DFT-r2SCAN predicts that K4BeP2 (R-3m, No. 166) has an atomic volume of 32 Å3/atom. When it is measured, the volume is 32.36 Å³/atom (diffraction).
DFT-r2SCAN gives Cd5Ga6O14 (Cmc21) an atomic volume of 13 Å3/atom.
DFT-r2SCAN predicts that Na7O3(OH) (R3m, No. 160) has an atomic volume of 14 Å3/atom.
r2SCANh gives SrZn13S14 (P3) an atomic volume of 20 Å3/atom.
DFT-PBEsol gives monoclinic InGaO3 (C2/m) an atomic volume of 12 Å3/atom. Experiment gives InGaO3 (P63/mmc) a volume of 11.42 Å³/atom (diffraction).
DFT-HSE06 gives Mg10Ni5Sc4O21 (C2/m) an atomic volume of 10 Å3/atom.
DFT-r2SCAN gives RhCdSn (F-43m, No. 216) an atomic volume of 21 Å3/atom.
DFT-r2SCAN gives Cu2Th3S7 (P6_3, No. 173) an atomic volume of 21 Å3/atom.
DFT-r2SCAN gives Au2MoO4 (P4_2/mcm, No. 132) an atomic volume of 16 Å3/atom.
r2SCAN+rVV10 gives NaGaS2 (C2, No. 5) an atomic volume of 21 Å3/atom.
r2SCAN+U gives nickel tellurite (NiTeO3) (Pnma, No. 62) an atomic volume of 12 Å3/atom.
HSEsol gives Mg31BAsSe31 (R3m) an atomic volume of 25 Å3/atom.
DFT-r2SCAN gives wurtzite lithium fluoride (P6_3mc, No. 186) an atomic volume of 10 Å3/atom. Experimentally, LiF (Fm-3m) has a volume of 8.17 Å³/atom (diffraction).
r2SCAN+rVV10 gives rhodium oxyhydroxide (RhO(OH)) (P6_3mc, No. 186) (spin-paired calculation) an atomic volume of 9 Å3/atom.
DFT-r2SCAN predicts that Bi4TiSi2O12 (I-42d, No. 122) has an atomic volume of 15 Å3/atom.
DFT-r2SCAN gives Ba3Si4C6 (P6/mmm, No. 191) an atomic volume of 19 Å3/atom.